Calculated properties

When HgS (F-43m) is measured, the highest zone-centre phonon is 177 cm⁻¹ (film, optical spectra). Within BLYP, β-mercury sulfide (F-43m) (remark: without LO-TO splitting) is found to have a highest Γ-point phonon frequency of 134 cm-1.

ZrTiS2Se2 (P3m1) was studied in optB88-vdW (remark: without LO-TO splitting), where its highest Γ-point phonon frequency equals 331 cm-1.

Within PET-OMat-S (machine-learned potential), hexagonal Fe6GaSn (P-6m2) (remark: without LO-TO splitting) is found to have a highest Γ-point phonon frequency of 283 cm-1.

CaF2-type nickel disilicide (+2.4% uniaxial strain along [001], other dimensions held) was studied in GGA-PBE (remark: without LO-TO splitting), where its highest Γ-point phonon frequency equals 305 cm-1.

rhombohedral MgZr (R-3m) was studied in DFT-LDA (remark: without LO-TO splitting), where its highest Γ-point phonon frequency equals 238 cm-1.

monoclinic TiSi3O8 (C2/m) was studied in GGA-PBEsol (remark: without LO-TO splitting), where its highest Γ-point phonon frequency equals 883 cm-1.

Within PET-OMat-S (machine-learned potential), tetragonal Fe4Co3Pd (P4/mmm) (remark: without LO-TO splitting) is found to have a highest Γ-point phonon frequency of 279 cm-1.

TlSrLaWO6 (F-43m) was studied in PET-OMat-S (machine-learned potential) (remark: without LO-TO splitting), where its highest Γ-point phonon frequency equals 824 cm-1.